Computed values

compound; symmetry; system; method; volume [Å³/atom]; lab value
AlCu2Ta; Cmmm; -; vdW-DF3-opt1; 13.6; -
Mg2NiSc2; Fmmm; -; r²SCAN; 20.2; -
BaCdMgSb2; F222; -; HSEsol; 29.8; -
BaHfS3; Cmmm; -; GGA-PBEsol; 24.1; -
ilmenite-type MnNiO3; R-3; -2% biaxial strain in the (0001) plane; r²SCAN; 9.1; -
Ba3HfO9Ti2; P-3m1; -; LDA+U; 12.8; -
Ba4PPt; P2/m; -; HSE; 48.8; -
B2NRh2Sr; I4/mmm; at 5 GPa; SevenNet-l3i5 (machine-learned potential); 12.7; -
K3Lu3S2Se4; C2/m; -; HSE; 27.5; -
BiS4Sb3Te2; Pm; -; rVV10; 28.8; -
ordered Ta0.5Nb0.5N; Amm2; -; GGA-PBEsol; 10.4; -
Ga2O3; R3m; -; PET-OMat-S (machine-learned potential); 10.7; Ga2O3 (C2/m): volume 10.44 Å³/atom (273 K, diffraction)
delafossite AgAlO2; R-3m; at 3 GPa; r²SCAN+rVV10; 10.7; AgAlO2 (P63/mmc) at ambient pressure: volume 11.09 Å³/atom (diffraction)
IrV3Zr2; R-3m; -; MACE-MPA-0 (machine-learned potential); 16.6; -
BaAsH; R3m; -; PET-MAD-S 1.6 (machine-learned potential); 26.0; -
ordered BaHf0.5Zr0.5O3; Fm-3m; -; BEEF-vdW; 15.0; -